{"compound": "ordered ScTa0.5Nb0.5O4", "space_group": "P2", "method": "mBJ", "remark": "doubtful", "mh* (harmonic average over directions) [m_e]": 2.961}
{"compound": "ordered AlAs0.5Sb0.5", "space_group": "Cm", "system": "Cm ordering, 50% unlike pairs", "method": "PBEsol", "CBM effective mass [m_e]": 0.10}
{"compound": "cementite (Fe3C)", "space_group": "Pnma", "experimental value": "volume 9.67 Å³/atom (80 K, diffraction)", "method": "PBEsol", "cell volume per atom [A^3/atom]": 9.0}
{"compound": "BiSb3Te6", "system": "isolated sheet, ε_biax = +3% in plane", "method": "PBE", "remark": "doubtful: the k-points may have missed a band edge, or a crossing of bands", "E_vac − E_VBM [eV]": 5.20}
{"compound": "TcKO4", "space_group": "I4_1/a", "system": "under 3 GPa", "method": "PBE", "CBM effective mass [m_e]": 2.61}
{"compound": "PtRuSr", "space_group": "Imma", "method": "PBE", "remark": "doubtful: it includes the strain energy of another functional's geometry", "ΔEf [eV/atom]": -0.24}
{"compound": "TiCuLa2S6", "space_group": "Fm-3m", "method": "MACE-MPA-0 (machine-learned potential)", "cell volume per atom [A^3/atom]": 20.9}
{"compound": "AlIn4BPAs5", "space_group": "Cm", "method": "PBEsol+D3(BJ)", "cell volume per atom [A^3/atom]": 23.6}
{"compound": "3R-MoSe2", "system": "(0001)-plane biaxial strain: +0.5%", "method": "GFN1-xTB (tight binding)", "remark": "doubtful: it relaxed to a cell whose proportions differ from the given one's by over 8%", "cell volume per atom [A^3/atom]": 20.3}
{"compound": "ordered CaZrSe1.5Te1.5", "space_group": "Amm2", "method": "LDA", "D(E) averaged from about 0.2 eV below to about 0.2 eV above EF [states/eV per atom]": 0.207}
{"compound": "AlGa2NAs2", "space_group": "P3m1", "method": "LDA", "elastic modulus C33 [GPa]": 202.2, "elastic modulus C44 [GPa]": 41.10, "Poisson's ratio from the Hill-averaged bulk and shear moduli": 0.303, "Vickers hardness HV from an empirical formula [GPa]": 6.321, "longitudinal acoustic velocity (polycrystalline average) [km/s]": 5.402, "speed of sound (shear waves, polycrystal) [km/s]": 2.870}
{"compound": "double perovskite MoCoBa2O6", "system": "under 5 GPa", "method": "PBEsol+U", "net magnetization [Bohr magnetons per atom]": 0.30}